DFT results

formula  symmetry  case  functional  remark  result  experiment
CuNbTe2(001)  P21/m  13.8-Å-thick slab  r²SCAN  -  WF 4.24 eV  -
AlCuSeS  Cc  -  r²SCAN  -  volume per atom 19.9 Å^3/atom  -
YI3  R-3  freestanding sheet, layer count 2  HSE12s  -  calculated lowest direct bandgap 4.118 eV  -
GaCa2Si(010)  Amm2  4.4-Å-thick slab  PBEsol  -  surface energy 0.93 J m⁻²  -
Al2B4PAs5  Cm  Sb substituting for As (site 3 of 5), 1 in 15  HSE06  doubtful: it includes the strain energy of another functional's geometry  energy of substitution 0.95 eV  -
InHgCl  I4/mmm  zinc replacing indium, on 1 of 10 sublattice sites  r²SCAN+rVV10  -  energy of substitution 0.95 eV  -
Ni4Pd3Pt  I4/mmm  -  PBEsol+DMFT  -  max. long-lived d moment (PM state) 0.530 μ_B; maximum short-time (τ = 0) d-shell moment 1.062 μ_B; quasiparticle mass renormalization 2.223  -
Pb4SnSe2Te3  Imm2  (100) surface, 8.9 Å film  SOGGA  doubtful: it includes the strain energy of another functional's geometry  surface energy 0.32 J m⁻²  -
MoZrPdSe6  Cm  neutral selenium monovacancy (site 4 of 6), pure-element reservoirs, 27-atom supercell  OFR2  doubtful: it includes the strain energy of another functional's geometry  defect formation enthalpy ΔH_f 1.08 eV  -
AlInPAs  Pmm2  neutral antisite arsenic on the aluminum sublattice (next to 4 As), simulation box of 32 atoms  HSE06  -  calculated widest DOS gap near the Fermi level E_F 0.516 eV; calculated energy separation between the highest filled and lowest empty states 0.516 eV  -
Pd9MnNb2  P4/mmm  neutral antisite niobium on the palladium sublattice (site 4 of 4), simulation box of 24 atoms  r²SCAN  -  mean radial shift ⟨Δr⟩ of the defect's first neighbours (negative if inward) 0.010 Å; largest atomic shift in the host crystal 0.078 Å  -
Pd5RuNb2  Pbam  neutral antisite palladium on the ruthenium sublattice, pure-element reservoirs, 32-atom supercell  r²SCAN-L  doubtful: it includes the strain energy of another functional's geometry  defect formation enthalpy ΔH_f 0.49 eV  -
Fe2Cs2TeI7  P1  two solute atoms far from each other  r²SCAN  not the ground state; doubtful: it includes the strain energy of another functional's geometry  energy of the pair relative to the two isolated defects 0.171 eV  -
InAuNi4  F-43m  tin replacing gold, on 1 of 4 sublattice sites  rVV10  not the ground state; doubtful  electronic DOS in a window of about ±0.4 eV centered on the Fermi energy 1.193 states/eV per atom  -
Cs3TaO4  I-42m  (100) surface, 6.1 Å film  HSE12s  -  IP 4.92 eV  -
VTiO4  Imm2  -  HSEsol  -  largest local magnetic moment (spin contribution) 0.856 μ_B  -
Sn6InNi4  I-42m  -  r²SCAN  -  volume per atom 19.5 Å^3/atom  -
D03 GaFe3  -  -  LDA (VWN)  -  electronic DOS in a window of about ±0.4 eV centered on the Fermi energy 1.052 states/eV per atom; spin polarisation near the Fermi level -31.88 %; largest local magnetic moment (spin contribution) 2.434 μ_B  ordered moment = 2.5 μB (for Fe)
V3Cu2  I4/mmm  Ni substituting for Cu, 1 in 10  HISS  -  electronic DOS in a window of about ±0.4 eV centered on the Fermi energy 0.490 states/eV per atom  -
FeMoCr2Ta2  C2/m  -  SevenNet-0 (machine-learned potential)  -  volume per atom 14.5 Å^3/atom  -
BiAlMg2O6  R3  neutral oxygen monovacancy (site 2 of 2), pure-element reservoirs, 40-atom supercell  r²SCAN+rVV10  -  defect formation enthalpy ΔH_f 2.11 eV  -
TaNbC2  R3m  O substituting for C (site 2 of 8), 12.5% O  HSE06  -  electronic DOS in a window of about ±0.4 eV centered on the Fermi energy 0.286 states/eV per atom  -
NiTiP(001)  Pnma  13.7-Å-thick slab  SevenNet-l3i5 (machine-learned potential)  -  surface energy 1.74 J m⁻²  -
BaRh2In  R-3m  -  mBEEF  -  calculated band gap E_g 0.00 eV  -